{"compound": "ordered Zr0.75Hf0.25Se0.5Te1.5", "space_group": "P2/m", "system": "(010) biaxial strain, ε = +2.4%", "method": "rev-vdW-DF2", "V/N [Å3/atom]": 29.9}
{"compound": "Ti2NbB4", "space_group": "Immm", "method": "r2SCAN meta-GGA", "V/N [Å3/atom]": 9.9}
{"compound": "intermetallic Mn2CoPd9", "space_group": "I4/mmm", "system": "I4/mmm-ordered, unlike-pair fraction 67%", "method": "GGA-PBEsol", "V/N [Å3/atom]": 14.1}
{"compound": "YSe2", "space_group": "Immm", "method": "r2SCAN meta-GGA", "V/N [Å3/atom]": 25.8}
{"compound": "Sn3SeTe2", "space_group": "P-3m1", "system": "-0.5% [0001] uniaxial strain", "method": "r2SCAN meta-GGA", "V/N [Å3/atom]": 30.5}
{"compound": "rock-salt BaO", "space_group": "Fm-3m", "method": "DFT-LDA", "V/N [Å3/atom]": 20.3}
{"compound": "ordered InP0.25Sb0.75", "space_group": "R3m", "system": "-0.75% [0001] uniaxial strain", "method": "PET-OMat-S (machine-learned potential)", "V/N [Å3/atom]": 33.8}
{"compound": "Al3B3As4Sb2", "space_group": "P3m1", "method": "AM05", "V/N [Å3/atom]": 19.7}
{"compound": "CaSc2O4", "space_group": "Pnma", "experimental value": "volume = 12.20 Å³/atom (diffraction)", "method": "PET-OMAD-S (machine-learned potential)", "V/N [Å3/atom]": 11.5}
{"compound": "VPtS2Te2", "space_group": "P2/m", "method": "rev-vdW-DF2", "V/N [Å3/atom]": 22.3}
{"compound": "Cd4Sb2S", "space_group": "I4/mmm", "method": "HSE06 hybrid DFT", "V/N [Å3/atom]": 27.9}
{"compound": "Sn2Cd3Se3Te2", "space_group": "R3m", "method": "PET-OMat-S (machine-learned potential)", "V/N [Å3/atom]": 35.8}
{"compound": "KV2S2O", "space_group": "P4/mmm", "system": "+1.6% biaxial strain in the (001) plane", "method": "GGA-PBEsol", "V/N [Å3/atom]": 17.6}
{"compound": "intermetallic Ta8Ru3Cd", "space_group": "P4/mmm", "method": "r2SCAN meta-GGA", "V/N [Å3/atom]": 17.1}
{"compound": "Cu2CdSiSe2Te2", "space_group": "C2", "method": "GGA-PBEsol", "V/N [Å3/atom]": 24.5}
{"compound": "anticotunnite Li2O", "system": "(100) biaxial strain, ε = +1.5%", "experimental value": "unstrained Li2O (Fm-3m): volume = 8.23 Å³/atom (diffraction)", "method": "HSE06 hybrid DFT", "V/N [Å3/atom]": 7.7}